{"formula": "intermetallic WMo2", "sg": "#69", "xc": "r2SCAN", "volume per atom [Å^3/atom]": 15.7}
{"formula": "CdZnS2", "sg": "P3m1", "xc": "MACE-MPA-0 (machine-learned potential)", "volume per atom [Å^3/atom]": 23.1}
{"formula": "TaC", "sg": "P-62m", "xc": "PBE", "volume per atom [Å^3/atom]": 12.2, "observed": "TaC (Fm-3m): volume 11.04 Å³/atom (diffraction)"}
{"formula": "HgSiN2", "sg": "#156", "xc": "MACE-MPA-0 (machine-learned potential)", "volume per atom [Å^3/atom]": 12.5}
{"formula": "AuNiPdSn", "sg": "P3m1", "xc": "LDA", "volume per atom [Å^3/atom]": 17.2}
{"formula": "BST50 (BaSrTi2O6)", "sg": "#123", "case": "(1,1) superlattice", "xc": "PBEsol", "volume per atom [Å^3/atom]": 12.1}
{"formula": "Hf2S2TeSe", "sg": "#156", "xc": "PBE+D3(BJ)", "volume per atom [Å^3/atom]": 24.0}
{"formula": "titanium tin oxide (TiSnO4)", "sg": "#119", "case": "(1,1) superlattice", "xc": "PET-MAD-S 1.6 (machine-learned potential)", "volume per atom [Å^3/atom]": 12.6}
{"formula": "HfSn3Se4S4", "sg": "Pm", "case": "4 + 4 superlattice", "xc": "optB88-vdW", "volume per atom [Å^3/atom]": 25.5}
{"formula": "copper palladium rhodium nitride (Cu6PdRhN2)", "sg": "#123", "case": "(2,2) superlattice", "xc": "BLYP", "volume per atom [Å^3/atom]": 12.2}
{"formula": "Fe4Sb2TeSe", "sg": "#187", "case": "(2,2) superlattice", "xc": "MACE-MPA-0 (machine-learned potential)", "volume per atom [Å^3/atom]": 17.1}
{"formula": "α-Ti", "sg": "P63/mmc", "xc": "PBE", "volume per atom [Å^3/atom]": 17.4, "observed": "volume 17.64 Å³/atom (diffraction)"}